DFT results

With evGW0 from PBE, we obtain for Na2SnGeF6 (space group Pm) an evGW0 direct band gap of 6.67 eV.

Calculations on V4Fe3Ir4Be5 (space group P-43m) with r²SCAN yield an E_form of -0.39 eV/atom.

Calculations on MgFe2P2 (space group Pbcm) with PBEsol yield a cell volume per atom of 11.8 Å³/atom.

Calculations on MnCrS2Cl (space group Pnma) with r2SCAN+rVV10 yield a cell volume per atom of 18.8 Å³/atom.

Calculations on KCu2NbS4 (space group Ama2) with r2SCAN+rVV10 yield a cell volume per atom of 22.8 Å³/atom.

Calculations on lithium indium disulfide (space group Pm) with r²SCAN yield a volumetric mass density of 3.39 g/cm^3, an energy relative to competing phases of 28 meV atom⁻¹ and a cohesive energy of the solid of 3.58 eV/atom. Experimentally, LiInS2 (orthorhombic, Pna21) has a density of 3.54 g/cm³.

Calculations on YNbO4 (space group P2/c) with PBEsol yield a mean linear thermal expansion coefficient at room temperature (full QHA, PBEsol) of 7.9 ×10⁻⁶ K⁻¹ and a proportion of the expansion from γ > 0 modes offset by γ < 0 modes at room temperature in PBEsol of 2 %.

Calculations on RbBiSe2 (space group R-3m) with r2SCAN+rVV10 yield a total magnetic moment per atom of 0.00 μ_B/atom.

Calculations on Cs3RbBr4 (space group Im-3m) with HSEsol yield an E_form of -1.91 eV/atom.

Calculations on BaSc2Se4 (space group Cmcm) with r2SCAN+rVV10 yield a cell volume per atom of 25.6 Å³/atom.

Calculations on spinel Ni3O4 with r2SCAN+U yield a volumetric mass density of 5.84 g/cm^3, an energy relative to competing phases of 38 meV atom⁻¹ and a density of states at the Fermi energy of 0.39 per eV per atom.

Calculations on Li4SbF7 (space group F-43m) with r²SCAN yield a volumetric mass density of 2.87 g/cm^3, an energy relative to competing phases of 82 meV atom⁻¹ and a cohesive energy of the solid of 4.11 eV/atom.

Calculations on LuAcS3 (space group Cmcm) with r²SCAN yield a volumetric mass density of 6.67 g/cm^3, an energy relative to competing phases of 16 meV atom⁻¹ and a cohesive energy of the solid of 5.81 eV/atom.

With PBE, we obtain for Gd3AlO6 (space group Cmc21) a cell volume per atom of 13.9 Å³/atom.

With r²SCAN, we obtain for NaPrTiO4 (space group Pmc21) (remark: 4f moments left out) a total magnetic moment per atom of 0.00 μ_B/atom.

With r2SCAN+rVV10, we obtain for EuIn2As2 (space group P63/mmc) an E_form of -0.80 eV/atom.

With r²SCAN, we obtain for Hf3Ta2Ir3C (space group P63/mcm) a volumetric mass density of 16.86 g/cm^3, a cohesive energy of the solid of 7.96 eV/atom and a density of states at the Fermi energy of 0.73 per eV per atom.

With r²SCAN, we obtain for quaternary Heusler MnFeCoGa (space group F-43m) an E_form of -0.07 eV/atom.

Calculations on AlWF6 (space group P-1) with r2SCAN+U yield a volumetric mass density of 5.46 g/cm^3 and an energy relative to competing phases of 116 meV atom⁻¹.

With GW (G₀W₀@r2SCAN), we obtain for KSbS3 (space group Pc) (start: r²SCAN) a theoretical band gap Eg of 2.18 eV.

Calculations on Rb2ThI6 (space group Fm-3m) with r2SCAN+rVV10 yield a cell volume per atom of 46.4 Å³/atom.

With PBEsol, Reuss's bound at 300 K, we obtain for potassium fluoroboratoberyllate (space group R32) a BR (300 K, PBEsol) of 27 GPa. Experiment gives it a bulk modulus of 32 GPa (synchrotron powder XRD to 9.7 GPa).

Calculations on AgOsO3 (space group R-3c) with r2SCAN linear response, Monte Carlo yield a T_N (linear response) of 599 K.

Calculations on Co3Ni2Be4B (space group P4/mmm) with r²SCAN yield a volumetric mass density of 6.83 g/cm^3, a cohesive energy of the solid of 4.81 eV/atom and a density of states at the Fermi energy of 0.309 per eV per atom.